Simulation summary

Formula & Space group & Case & measured & Functional & Volume [Å³ per atom] \\
\hline
C$_{10}$H$_{10}$Cl$_2$CdN$_6$O$_2$ & P$\bar{1}$ & -1.2% (001) biaxial strain & - & HSE06+D3 & 10.7 \\
RuAu$_7$ & I4/mmm & - & - & HSE & 17.4 \\
MgMnCoPt & P4$_2$/mmc & - & - & MACE-MPA-0 (machine-learned potential) & 14.1 \\
HgMg$_2$Zn$_2$SeTe$_4$ & Cm & -1% (010) biaxial strain & - & PET-OMAD-S (machine-learned potential) & 29.7 \\
Li$_2$BeSnSe$_4$ & I$\bar{4}$ & - & - & GGA-PBEsol & 22.8 \\
In$_2$Al$_2$NAs$_3$ & Pmm2 & uniaxial strain ∥ [001]: +2% & - & GGA-PBEsol & 21.7 \\
Kr & Fm$\bar{3}$m & - & - & rVV10 & 42.2 \\
MnCoPd2Fe8 & I4mm & - & - & r²SCAN & 12.6 \\
HgSnZnSe$_3$ & P3m1 & - & - & r²SCAN & 23.0 \\
Cu$_4$HfZrSe$_6$ & Pm & uniaxial strain ∥ [010]: -0.8% & - & PET-OMAD-S+D3(BJ) (machine-learned potential) & 19.2 \\
RuO$_2$ & C2/m & - & RuO2 (P42/mnm): volume 10.45 Å³/atom (diffraction) & HISS & 11.0 \\
TaTiSi$_3$C$_5$ & Cm & uniaxial strain ∥ [001]: +1% & - & GGA-PBEsol & 11.6 \\